Calculations on CdIn2TiO6 (space group R3) with hybrid DFT (HSE06) yield a calculated smallest valence-to-conduction band separation at the same k-point of 3.84 eV. With hybrid DFT (HSE06), we obtain for alpha-AgGaO2 a calculated smallest valence-to-conduction band separation at the same k-point of 3.42 eV. Experiment gives AgGaO2 (Pna21) a band gap of 2.2 eV (powder). With hybrid DFT (HSE06), we obtain for Ge4Te3S (space group R-3m, No. 166) a calculated smallest valence-to-conduction band separation at the same k-point of 0.45 eV. Calculations on CaHgTi2O6 (space group Cmcm, No. 63) with r²SCANh yield a calculated smallest valence-to-conduction band separation at the same k-point of 3.33 eV, a calculated band gap including spin-orbit coupling of 3.32 eV, a crystallographic density D_x of 6.45 g/cm³ and an energy relative to competing phases of 32 meV/atom.